compound & symmetry & system & functional & remark & cell volume per atom [Å3/atom] & experiment \\
\hline
zinc-blende CdSe & F-43m & at 6 GPa & PET-OMAD-S (machine-learned potential) & - & 25.6 & CdSe (P63mc) at ambient pressure: volume 28.05 Å³/atom (diffraction) \\
copper antimony disulfide & C2/m, #12 & - & DFT (PBE) & - & 19.3 & CuSbS2 (Pnma): volume 20.69 Å³/atom (diffraction) \\
CoAgSi2 & Pmn21 & - & vdW-DF-C09 & doubtful: it relaxed to a cell whose proportions differ from the given one's by over 8% & 14.1 & - \\
gold(III) oxide & Fdd2, #43 & +0.8% uniaxial strain parallel to [001] & DFT (PBEsol) & - & 13.2 & unstrained Au2O3 (Fdd2): volume 12.95 Å³/atom (diffraction) \\
Mo$_3$VS$_6$Se$_2$ & Pm, #6 & - & GFN1-xTB (tight binding) & doubtful: it relaxed to a cell whose proportions differ from the given one's by over 8% & 17.4 & - \\
TaZr3C2Ge2 & Cmm2 & - & DFT (r2SCAN) & - & 20.3 & - \\
rock-salt LiCl & Fm-3m & +1% biaxial strain in the (001) plane & CHGNet 0.3.0 (machine-learned potential) & - & 17.2 & unstrained LiCl (Fm-3m): volume 17.00 Å³/atom (diffraction) \\
AlCuAg & Imm2, #44 & +1% uniaxial strain parallel to [001] & MACE-MPA-0 (machine-learned potential) & - & 14.7 & - \\
RhPdCoFe & Pmmm, #47 & - & vdW-DF-cx & - & 12.8 & - \\
CoTh$_2$N$_3$ & Immm, #71 & - & DFT-LDA & - & 13.4 & - \\
ZnCd$_4$SeS$_4$ & Cm, #8 & -2.4% uniaxial strain parallel to [010] & DFT (PBEsol) & - & 23.8 & - \\
rock-salt TiC & Fm-3m & - & DFT (PBE) & - & 10.2 & volume 10.13 Å³/atom (diffraction) \\
silicon carbide & P6$_3$/mmc, #194 & - & DFT-LDA & - & 16.0 & SiC (R3m): volume 10.35 Å³/atom (diffraction) \\
WHf & R$\bar{3}$m, #166 & - & DFT (r2SCAN) & - & 18.6 & - \\
ZrTa$_2$HfSi$_4$ & Pmm2, #25 & biaxially strained by -2% in the (001) plane & DFT (PBE) & - & 17.0 & - \\
chromium arsenide & Pnma, #62 & - & DFT (PBE) & - & 15.9 & volume 15.57 Å³/atom (diffraction) \\